We ran WC on cubic Ge5 N8 Sn1 [#216] and found that its calculated electronic band gap is 1.73 eV.
When monoclinic H2 K2 S1 [#15] is calculated with LDA, the calculated electronic band gap is 3.71 eV.
We ran r2SCAN on cubic Al1 Pt1 Ta1 [#216] and found that its calculated electronic band gap is 0.82 eV.
We ran HISS on Nb3Co [Fm-3m] and found that its calculated electronic band gap is 0.00 eV.
When orthorhombic Ba1 Mg2 O3 [#71] (at 4 gigapascals) is calculated with GW (G0W0 from r2SCAN), the calculated electronic band gap is 5.11 eV.
As measured, Mg1 Te1 (phase not stated) at ambient pressure has a band gap of 3.49 eV. When tetragonal Mg1 Te1 [#136] (at 0.5 gigapascals) is calculated with PBEsol, the calculated electronic band gap is 2.39 eV.
When tetragonal Cl1 F5 Pb2 [#107] is calculated with r2SCAN, the calculated electronic band gap is 2.41 eV.
Measurements on Cs2TiCl6 (Fm-3m) find an optical gap of 2.54 eV (film, optical absorption onset). We ran DD-r2SCANH on Cs2TiCl6 [Fm-3m] and found that its calculated electronic band gap is 5.14 eV.
We ran HSE06+D3(BJ) on GaBr2Cl [P1] and found that its calculated electronic band gap is 4.14 eV.
We ran HISS on Pt2Au [I4/mmm] (on the lattice of Pt2Pd) and found that its calculated electronic band gap is 0.00 eV.
When trigonal C3 Ge1 Mo1 Ti1 [#156] is calculated with HSE06, the calculated electronic band gap is 0.00 eV.
We ran PBEsol+DMFT on orthorhombic Al9 Ta2 Ti1 [#69] and found that its calculated electronic band gap is 0.00 eV.
In experiments on Mg0.5Zn0.5O (alloy), the band gap is 4.5 eV (film). When hexagonal Mg1 O2 Zn1 [#187] is calculated with HSE06@PBE, the calculated electronic band gap is 3.00 eV.
When tetragonal Cu2 Fe1 Pd1 [#99] is calculated with r2SCAN+rVV10, the calculated electronic band gap is 0.00 eV.
We ran r2SCAN on BeAg2TiSe4 [I-4] and found that its calculated electronic band gap is 1.25 eV.
When Co2NiSi3P6 [C2] (at 4 GPa) is calculated with PBEsol+DMFT, the calculated electronic band gap is 0.00 eV.
We ran HSE06 on rhombohedral Ga4 Mg1 P4 S1 [#160] (keeping the CdGa4P4S lattice) and found that its calculated electronic band gap is 2.09 eV.
When rhombohedral Al2 Cd3 Te6 [#146] (keeping the Zn3Al2Te6 lattice) is calculated with HISS, the calculated electronic band gap is 2.53 eV.
We ran HSE06 on orthorhombic Au1 I3 Rb4 [#65] and found that its calculated electronic band gap is 3.84 eV.
We ran WC on hexagonal Cd1 Sn1 Sr1 [#186] and found that its calculated electronic band gap is 0.00 eV.
We ran GW (G0W0 from HSE06) on rhombohedral As2 Hg1 Na2 Rb2 [#166] (keeping the K2Na2HgAs2 lattice) and found that its calculated electronic band gap is 1.90 eV.
Measurements on Cu2SiS3 (Cc) find a band gap of 2.56 eV (powder). When monoclinic Cu2SiS3 [#9] is calculated with r2SCAN, the calculated electronic band gap is 1.61 eV.
When orthorhombic Cd3 Hg1 Se2 Te2 [#35] is calculated with HSE06, the calculated electronic band gap is 0.94 eV.
When rhombohedral La1 Ni2 Si1 [#166] is calculated with PBEsol, the calculated electronic band gap is 0.00 eV.